{"compound": "intermetallic MgTi₂Pt₂", "space_group": "#71", "system": "with the lattice vectors of MgSc₂Pt₂", "method": "DFT (r2SCAN)", "density of states within about 0.2 eV of the Fermi level [states/eV per atom]": 0.732, "spin polarisation near the Fermi level [%]": -9.16, "largest spin moment on one atom [μB]": 0.838, "Drude plasma energy (mean over directions) [eV]": 3.966, "resistivity times mean free path, ρλ (mean over directions) [10⁻¹⁶ Ω m²]": 13.10}
{"compound": "ordered W₀.₅Mo₀.₅O₂", "space_group": "#160", "method": "DD-RSH-CAM", "calculated band gap [eV]": 1.03}
{"compound": "C15 TaV₂", "method": "DFT (PBEsol)", "Poisson's ratio (Hill average)": 0.411, "longitudinal speed of sound in a polycrystal [km/s]": 4.985, "transverse speed of sound in a polycrystal [km/s]": 1.939, "elastic Debye temperature [K]": 267.7, "observed": "Poisson's ratio 0.375 (300 K, resonant ultrasound spectroscopy), Debye temperature 295 K (polycrystal, from elastic constants, resonant ultrasound spectroscopy)"}
{"compound": "intermetallic MoPdNi₄", "space_group": "#216", "method": "EAM (force field)", "volume [Å³/atom]": 12.7}
{"compound": "ScGaAl₂N₄ (scandium gallium aluminum nitride)", "space_group": "#160", "method": "DFT (PBEsol)", "volume [Å³/atom]": 11.6}
{"compound": "Co₂AuSi₂ (cobalt gold silicide)", "space_group": "#127", "method": "DFT (PBEsol)", "bulk modulus [GPa]": 218}
{"compound": "t-ZrO₂", "method": "DFT (PBEsol)", "highest zone-centre vibration of the computed cell [cm⁻¹]": 639.6}
{"compound": "NaN₃ (sodium nitride)", "space_group": "#140", "method": "optPBE-vdW", "elastic Debye temperature [K]": 409.8}
{"compound": "Ti₅C₂N₃", "space_group": "#187", "method": "PET-OMat-S (machine-learned potential)", "remark": "without LO-TO splitting", "top optical phonon [cm-1]": 665}
{"compound": "VRh3Ga2", "space_group": "P4/mmm", "method": "DFT (PBEsol)", "volume [Å³/atom]": 13.3}
{"compound": "Cu2ZnSnS4", "space_group": "I-4", "system": "+3% uniaxial strain along [001]", "method": "HSE12s", "lowest optical phonon at the zone centre (negative if imaginary) [cm⁻¹]": 76.31}
{"compound": "Sr₄SbTe₂Cl", "space_group": "#139", "method": "DFT-LDA", "energy of formation [eV/atom]": -1.73}
{"compound": "Si2N2O", "space_group": "Cmc21", "system": "+4.5% biaxial strain in the (001) plane, other dimensions held", "method": "B1WC", "calculated band gap [eV]": 5.75}
{"compound": "GaAl₄As₃N₂", "space_group": "#160", "method": "PET-OMAD-S (machine-learned potential)", "bulk modulus [GPa]": 87}
{"compound": "CuHg2AlTeS3", "space_group": "P1", "method": "DFT (PBEsol)", "shear modulus (Hill average) [GPa]": 21.73, "Young's modulus (Hill average) [GPa]": 58.54, "Poisson's ratio (Hill average)": 0.347, "longitudinal speed of sound in a polycrystal [km/s]": 3.821, "transverse speed of sound in a polycrystal [km/s]": 1.850}
{"compound": "BeZn₃S₂Se₂", "space_group": "#35", "system": "+0.5% isotropic strain within the (001) plane", "method": "PET-OMat-S (machine-learned potential)", "volume [Å³/atom]": 20.3}
{"compound": "antifluorite Li₂O", "system": "+4.5% [001] uniaxial strain", "method": "r²SCAN+D4", "calculated band gap [eV]": 5.60, "observed": "unstrained Li2O (Fm-3m): band gap 8.0 eV"}
{"compound": "MgMnCu₄Si₂S₈", "space_group": "#6", "method": "TASK", "hole mass (harmonic mean over directions) [m_e]": 1.022, "largest spin moment on one atom [μB]": 4.430}
{"compound": "NaRhSe₂ (sodium rhodium selenide)", "space_group": "#166", "method": "PET-MAD-S 1.6 (machine-learned potential)", "elastic constant C44 [GPa]": 27.27, "Poisson's ratio (Hill average)": 0.267, "longitudinal speed of sound in a polycrystal [km/s]": 4.142, "transverse speed of sound in a polycrystal [km/s]": 2.337, "elastic Debye temperature [K]": 283.8}
{"compound": "Mg₂V₂IBr₇", "space_group": "#8", "method": "rVV10", "remark": "not the ground state", "energy of formation [eV/atom]": -1.39}
{"compound": "PbBiO₂I", "space_group": "#107", "method": "AM05", "volume [Å³/atom]": 22.3}
{"compound": "LuScCu₂O₄ (lutetium scandium copper oxide)", "space_group": "#164", "method": "DFT (PBEsol)", "remark": "doubtful: two programs disagree under PBEsol", "hole mass (harmonic mean over directions) [m_e]": 1.802}
{"compound": "Hg2Zn4TeSSe4", "space_group": "C2", "method": "hybrid DFT (HSE06)", "volume [Å³/atom]": 25.5}
{"compound": "ordered Mo₁.₅W₀.₅N", "space_group": "#25", "system": "+1% [001] uniaxial strain", "method": "PET-OMat-S (machine-learned potential)", "lowest optical phonon at the zone centre (negative if imaginary) [cm⁻¹]": 120.4}